| Crystal | Space group | System | Functional | Theoretical bandgap [eV] | observed |
|---|---|---|---|---|---|
| orthorhombic Si1 Y2 Zn1 | Amm2 | - | vdW-DF-cx | 0.0 | - |
| tetragonal Mg1 Ti1 Zn1 | P4/nmm | in the unit cell of MgHfZn | HISS+SOC | 0.0 | - |
| rhombohedral ordered W0.5Mo0.5Se2 | R3m | in the unit cell of WMoS4 | DD-RSH-CAM | 1.1 | W0.5Mo0.5Se2 (monolayer, P63/mmc): optical gap = 1.57 eV (monolayer, 300 K, photoluminescence) |
| hexagonal Cu5 Zr1 | P6/mmm | - | hybrid DFT (HSE06) | 0.0 | - |
| tetragonal Mg1 Sc2 Se4 | I-42m | - | DFT (r2SCAN) | 2.5 | Mg1 Sc2 Se4 (Fd-3m): optical gap = 2.3 eV (a weak edge, below a stronger one near 2.8 eV, at 295 K, from a Tauc plot of absorption, on a powder) |
| MgS | F-43m | - | v2-sregTM | 3.8 | - |
| orthorhombic Bi1 F3 Fr2 H3 Rb1 | Fmm2 | - | HSE12 | 3.2 | - |
| kesterite Ag2ZnSiS4 | - | +0.8% strain applied along the [110] axis | HISS | 3.4 | unstrained Ag2ZnSiS4 (Pc): optical gap = 3.28 eV (at an unstated temperature, by diffuse reflectance spectroscopy) |
| trigonal Pt2 Se4 Te2 Zr1 | P-3m1 | - | HISS | 0.0 | - |
| BePb4SSe4 | R3m | - | B3PW91 | 1.5 | - |
| monoclinic N3 Nb5 Ti1 | Cm | - | hybrid DFT (HSE06) | 0.0 | - |
| rhombohedral Mg2 S3 Se1 Zn2 | R3m | - | hybrid DFT (HSE06) | 2.9 | - |
| hexagonal Al3 Sc2 Zn1 | P63/mmc | - | hybrid DFT (HSE06) | 0.0 | - |
| tetragonal Nb1 O4 Y1 | I41/amd | - | DFT (PBEsol) | 4.1 | Nb1 O4 Y1 (C2/c): band gap = 4.1 eV |
| rhombohedral Bi1 F6 K2 Rb1 | R3 | +2% (11-20) biaxial strain | r2SCAN+D3(BJ)-ATM | 5.3 | - |
| tetragonal Cs1 Fr2 H3 | I4/mmm | in the unit cell of Fr2RbH3 | hybrid DFT (HSE06) | 2.9 | - |